{"compound": "AlGaO₃", "space_group": "No. 194", "method": "HSE06@PBE", "calculated band gap [eV]": 4.24, "lab value": "AlGaO3 (alloy, R-3c): band gap = 6.45 eV (film, XPS energy-loss onset)"}